First-principles data

orthorhombic PtSnSe in Pca21
functional: HSE06
theoretical E_gap: 0.69 eV

YPt in Cmcm
functional: r²SCAN
theoretical E_gap: 0.00 eV

tetragonal RbCuBr2 in I4/mcm
functional: DD-r2SCANH with spin-orbit coupling
theoretical E_gap: 5.30 eV

TlIn(BO3)2 in R-3
functional: DD-RSH-CAM with spin-orbit coupling
theoretical E_gap: 4.65 eV

orthorhombic CeTh2O6 in Immm
functional: HSE06
theoretical E_gap: 3.49 eV

tetragonal Ac4Pd11Cu in I4/mmm
functional: r²SCAN
theoretical E_gap: 0.00 eV

triclinic Tl3SbS4 in P-1
functional: HSE06
theoretical E_gap: 1.99 eV

monoclinic Ge2SeI2 in Cm
functional: r2SCAN+rVV10
theoretical E_gap: 1.24 eV

inverse spinel Mg2TiO4 in Imma
functional: r²SCAN
theoretical E_gap: 3.13 eV

tetragonal HgCdSi2As4 in I-4
functional: HSE06
theoretical E_gap: 0.97 eV

monoclinic SnGeS3 in Cc
functional: DD-r2SCANH with spin-orbit coupling
theoretical E_gap: 3.48 eV
expt.: SnGeS3 (P21/c): band gap = 2.23 eV

rhombohedral Li3BiTe3 in R-3
functional: HSE06
theoretical E_gap: 2.45 eV

RaGaAl in P-6m2
functional: PBEsol
theoretical E_gap: 0.00 eV

tetragonal K2MgCl4 in I4/mmm
functional: DD-r2SCANH
theoretical E_gap: 8.54 eV

hexagonal Y2SiI in P63/mmc
functional: r²SCAN
theoretical E_gap: 0.00 eV

rhombohedral TlAsO3 in R-3
functional: DD-RSH-CAM with spin-orbit coupling
theoretical E_gap: 5.40 eV

Tl4HSCl3 in R3m
functional: DD-r2SCANH with spin-orbit coupling
theoretical E_gap: 2.60 eV

orthorhombic KSi2N3 in Cmc21
functional: HSE06
theoretical E_gap: 5.06 eV

CsCdSb in P63/mmc, start: r²SCAN
functional: GW (G₀W₀@r2SCAN)
theoretical E_gap: 0.57 eV

orthorhombic NbOBr2 in Imm2
functional: HSE06
theoretical E_gap: 1.80 eV

monoclinic BaI4 in Cm
functional: HSE06
theoretical E_gap: 2.53 eV

cubic Cs2AgMoCl6 in Fm-3m
functional: HSE06
theoretical E_gap: 2.73 eV

BeAl2S4 in I-4
functional: HSE06
theoretical E_gap: 3.93 eV

rhombohedral Cs2SrCdBr6 in R-3m
functional: HSE06
theoretical E_gap: 4.46 eV